DFT results

formula; space group; case; theory; remark; average volume per atom [Å³/atom]; experimental value
Ti2V2C3; R3m; -1% biaxial strain in the (0001) plane; GFN1-xTB (tight binding); -; 10; -
HfMoS6Sn; No. 8; -; rev-vdW-DF2; -; 21; -
V2MoTe6; C2/m; +0.75% uniaxial strain along [100]; rVV10; -; 26; -
Zr4In2AlGa; Cmmm; -1% biaxial strain in the (001) plane; DFT (r2SCAN); -; 20; -
GeI6Mn2; No. 162; -; rev-vdW-DF2; -; 34; -
LaYAl2O6; R32; -; DFT (LDA); -; 10; -
Ca6Cr2O; Fm-3m; -; PET-OMat-S (machine-learned potential); not the ground state; 29; -
Au2BeF4; No. 121; -; DFT (r2SCAN); -; 14; -
CoV; No. 221; -0.5% uniaxial strain along [110]; CHGNet 0.3.0 (machine-learned potential); -; 12; -
TaTi6; No. 139; -; DFT-PBEsol; -; 17; -
BrCl4InK4; No. 8; -; DFT-PBEsol; -; 31; -
H6LaNaRu; No. 216; -; SCAN+rVV10; -; 11; -
Cu3In2; No. 164; -; SG4; -; 16; -
As2CaCePd2; No. 58; -; DFT-PBEsol; -; 20; -
InO4ScZn; No. 160; -1% biaxial strain in the (0001) plane; PET-OMAD-S (machine-learned potential); -; 12; -
Al3Nb2Pt; No. 166; -; MACE-MPA-0 (machine-learned potential); -; 16; -
GeI3; No. 148; -1.5% biaxial strain in the (10-10) plane; PET-OMAD-S+D3(BJ) (machine-learned potential); -; 36; -
Cd3Hg2SSe4; No. 160; +1% uniaxial strain along [0001]; PET-MAD-S 1.6 (machine-learned potential); -; 29; -
Co3NiZr2; No. 166; -0.75% biaxial strain in the (10-10) plane; EAM (force field); -; 14; -
zinc selenide; No. 160; +0.5% biaxial strain in the (0001) plane; PET-OMat-S (machine-learned potential); -; 24; unstrained ZnSe (F-43m): volume 22.76 Å³/atom (diffraction)
Cu3S3TaTe; No. 160; -; DFT (LDA); -; 20; -
Ti7Sn; I4/mmm; -; MACE-MPA-0 (machine-learned potential); -; 18; -
AuMgRbTe2; No. 67; -; DFT-PBEsol; -; 33; -
Ge6Se5Te; C2/m; +3% uniaxial strain along [100]; DFT (r2SCAN); doubtful: the cells may differ in a second way, such as a distortion that only some of them made, so their differences needn't come from the stated change; 24; -